Calculated properties

1. Zn3Hg2CdS6 in Cm, monoclinic: PBEsol V/N 22.1 Å^3/atom
2. Pt2ThGe2 in P4/nmm, tetragonal: r2SCAN+SOC computed bandgap energy 0.00 eV
3. GeSi5 in I-4m2, tetragonal: LAK computed bandgap energy 1.13 eV
4. cubic Al3Ti: SevenNet-0 (machine-learned potential) bulk modulus B0 96 GPa [measured: Al3Ti (I4/mmm): bulk modulus = 97 GPa (ultrasonic pulse echo)]